Al$_{4}$CeGa$_{2}$Ir (P4/mmm, tetragonal)
functional: vdW-DF2
volume: 19.8 Å^3/atom

CoGa$_{2}$Hf (Cmcm, orthorhombic)
functional: PET-OMat-S (machine-learned potential)
volume: 15.3 Å^3/atom
expt.: CoGa2Hf (I4mm): volume 15.17 Å³/atom (diffraction)

B$_{3}$N$_{4}$Sc (Cm, monoclinic)
functional: GFN1-xTB (tight binding)
volume: 8.2 Å^3/atom

Cs$_{2}$CuF$_{4}$ (I4/mmm, tetragonal)
functional: SevenNet-l3i5 (machine-learned potential)
volume: 19.8 Å^3/atom

Cd5Se3Te2 (C2/m), at 1.5 GPa
functional: r2SCAN meta-GGA
volume: 24.6 Å^3/atom

ordered Be$_{2}$ZnSe$_{2.5}$Te$_{0.5}$ (P3m1, trigonal)
functional: r2SCAN meta-GGA
volume: 20.0 Å^3/atom

Al$_{2}$BN$_{4}$Sc (R3m, rhombohedral)
functional: HSE06 hybrid DFT
volume: 10.2 Å^3/atom

RhPd4Zn5 (P4/mmm), +3% uniaxial strain along [001]
functional: DFT (PBEsol)
volume: 13.7 Å^3/atom

La3Ag3Bi4 (I-43d)
functional: r2SCAN meta-GGA
volume: 28.2 Å^3/atom

Co$_{2}$Ni$_{3}$Pt$_{2}$ (R3m, rhombohedral)
functional: MACE-MPA-0 (machine-learned potential)
volume: 12.7 Å^3/atom

Ag$_{3}$Ru$_{4}$ (R$\bar{3}$m, rhombohedral), under biaxial strain of -2% in the (0001) plane
functional: r2SCAN meta-GGA
volume: 14.8 Å^3/atom

Au$_{2}$CaGeS$_{2}$Se$_{2}$ (C2, monoclinic), under biaxial strain of -2.4% in the (100) plane
functional: MACE-MPA-0+D3(BJ) (machine-learned potential)
volume: 23.9 Å^3/atom

Co2AgAl3 (P3m1)
functional: SevenNet-0 (machine-learned potential)
volume: 14.7 Å^3/atom

Ag$_{8}$Ni (I4/mmm, tetragonal)
functional: PET-OMat-S (machine-learned potential)
volume: 17.0 Å^3/atom

NaCl-type indium(II) telluride
functional: BEEF-vdW
volume: 32.3 Å^3/atom
expt.: volume 29.22 Å³/atom (diffraction)

Li2BaCrO4 (I-42m)
functional: HSE06 hybrid DFT
volume: 12.9 Å^3/atom